| compound | symmetry | system | lab value | method | result |
|---|---|---|---|---|---|
| Pt3Al | No. 221 | (111) facet, t_film = 4.5 Å | - | GGA-PBE | E_vac − EF 5.21 eV |
| La2S3 | Pnma | (010) surface, 8.2 Å film | - | MACE-MPA-0 (machine-learned potential) | γ_surf 0.79 J/m^2 |
| ordered Cd0.8Hg0.2Te0.6Se0.4 | No. 44 | - | - | GGA-PBEsol | E_f -0.38 eV atom⁻¹ |
| ordered PbS0.8Te0.2 | No. 166 | - | - | GGA-PBE | lattice parameter a 4.321 Å; cell parameter along the c axis 52.96 Å; mass density 7.513 g/cm3; average nearest-neighbor distance 3.034 Å; minimum distance between any two atoms 3.008 Å |
| Sc2CdS4 | I41/amd | - | - | GGA-PBEsol | lattice parameter a 7.549 Å; cell parameter along the c axis 10.66 Å |
| Mn3Sn | No. 194 | - | ordered moment = 3 μB (for Mn, by neutron diffraction) | RPBE | largest atomic spin magnetic moment 1.758 μB |
| ordered Sn0.375Si0.125Ge0.5 | No. 156 | neutral tin vacancy (site 1 of 3), 32-atom cell, μi = μi(pure element) | - | GGA-PBE | defect formation energy 2.29 eV |
| CsCl-type GdZn | - | (110) facet, t_film = 7.7 Å | - | PET-OMat-S (machine-learned potential) | γ_surf 0.80 J/m^2 |